We ran LDA on GeS<sub>2</sub> (P4<sub>2</sub>/nmc, #137) (sheared by +3.6% between the [100] and [001] axes) and found that its theoretical electronic band gap is 0.9 eV. In the lab, unstrained GeS2 (phase not stated) shows a band gap of 3.4 eV.

We ran r2SCAN on CaLaSi2 (Pmc21) and found that its volume is 25 A^3/atom.

When RbVTe<sub>3</sub> (C222<sub>1</sub>, #20) (at the lattice parameters of CsVTe<sub>3</sub>) is calculated with vdW-DF-cx (remark: doubtful), the N(E) within ~0.2 eV of E<sub>F</sub> is 0.288 states/eV per atom.

When LiLaSe2 (P-3m1) is calculated with r2SCAN, the calculated density is 4.744 g cm⁻³, the ⟨d<sub>NN</sub>⟩ is 2.971 angstrom, the lattice parameter a is 4.211 angstrom, the c-axis lattice parameter is 6.923 angstrom and the average nearest-neighbor distance at the 6-coordinate Li site is 2.956 angstrom.

We ran HSE06+BSE on Li<sub>2</sub>AlGaS<sub>3</sub>Se (P1, #1) and found that its n<sub>BSE</sub>(589 nm) is 2.441.

We ran HSE06 on NaLiBe2P2 (P-3m1) and found that its theoretical electronic band gap is 2.2 eV.

When Zr2CuAs4 (P-4m2) (-0.75% biaxial strain in the (001) plane) is calculated with HSE06, the N(E) within ~0.2 eV of E<sub>F</sub> is 0.160 states/eV per atom, the E<sub>strained</sub> − E<sub>unstrained</sub> is 1.276 meV per atom and the mean in-plane normal stress in the tension-positive convention is -1.576 GPa.

We ran HLE16 on K3AgAu2Cl6 (C2/m) and found that its conduction-band effective mass is 0.99 mₑ.

We ran LDA on Cd<sub>4</sub>TaNbN<sub>6</sub> (C2, #5) and found that its formation enthalpy is -0.4 eV per atom.

When zircon-type HfSiO<sub>4</sub> (-3% equibiaxial strain in (001)) is calculated with HSE06, the theoretical E<sub>g</sub>^dir is 7.821 eV.

We ran LDA on Mg<sub>2</sub>NiAl<sub>3</sub> (P6<sub>3</sub>/mmc, #194) and found that its N(E) within ~0.4 eV of E<sub>F</sub> is 0.329 states/eV per atom.

When Zn<sub>3</sub>In<sub>2</sub>O<sub>6</sub> (R3m, #160) is calculated with r2SCAN (remark: without LO-TO splitting), the maximum zone-center phonon frequency (no LO-TO splitting) is 714 1/cm.

When MgZn<sub>5</sub>Se<sub>6</sub> (P3m1, #156) is calculated with GW (G0W0@HSE06), the theoretical E<sub>g</sub>^dir is 3.054 eV.

We ran TPSSh on MgZn<sub>3</sub>Se<sub>3</sub>Te (P3m1, #156) and found that its theoretical electronic band gap is 1.4 eV.

We ran r2SCAN on SrCa3Cu (Pm-3m) and found that its ħω_p (directional average) is 3.316 eV and its (ρλ)_avg over directions is 20.95 10⁻¹⁶ Ω m².

When Ti3Au (P4/mmm) is calculated with MACE-MPA-0 (machine-learned potential), the volume is 17 A^3/atom. As measured, Ti3Au (Pm-3m) has a volume of 17.83 Å³/atom (diffraction).